Rb4Hf3S14 (C2/c): calculated and measured properties

Volume. Measurements give 26.11 Å³/atom (153 K, diffraction). Calculations give 26.08 Å³/atom with r2SCAN+rVV10.